Simulation summary

Formula	Symmetry	System	Method	Result	measured
La4Pd2Zn3Ag3	Fmm2	-	HSE06 hybrid DFT	near-Fermi-level density of states (DOS, window half-width ≈ 0.4 eV) 0.587 states/eV per atom	-
ordered TiMoS₂.₅Te₁.₅	P3m1, No. 156	uniaxial [1-100] strain of +2.25%	optB86b-vdW	near-Fermi-level density of states (DOS, window half-width ≈ 0.4 eV) 0.471 states/eV per atom	-
AlAs₂Ga₂N	Cm, No. 8	-	r2SCAN meta-GGA	near-Fermi-level density of states (DOS, window half-width ≈ 0.4 eV) 0.027 states/eV per atom	-
fluorite-type cobalt disilicide	Fm-3m, No. 225	-	SOGGA	near-Fermi-level density of states (DOS, window half-width ≈ 0.4 eV) 0.319 states/eV per atom	-
Nb₁₀NiRe	I4/mmm, No. 139	-	DFT-LDA	near-Fermi-level density of states (DOS, window half-width ≈ 0.4 eV) 0.917 states/eV per atom	-
γ′-tetracobalt nitride	-	-	r2SCAN meta-GGA	near-Fermi-level density of states (DOS, window half-width ≈ 0.4 eV) 0.868 states/eV per atom; spin polarization around the Fermi energy -79.12 %; maximum site-projected spin moment 2.107 μ_B	Co4N (Pm-3m): ordered moment 1.48 μB (film, for Co, 300 K, XMCD)
AgAlSc	Amm2, No. 38	-	rVV10	near-Fermi-level density of states (DOS, window half-width ≈ 0.4 eV) 0.710 states/eV per atom	-
MnY₂Zn₃	P4/mmm, No. 123	-	r2SCAN meta-GGA	near-Fermi-level density of states (DOS, window half-width ≈ 0.4 eV) 0.617 states/eV per atom; spin polarization around the Fermi energy -17.87 %; maximum phonon frequency at Γ (simulation cell) 187.7 cm-1; maximum site-projected spin moment 4.120 μ_B	-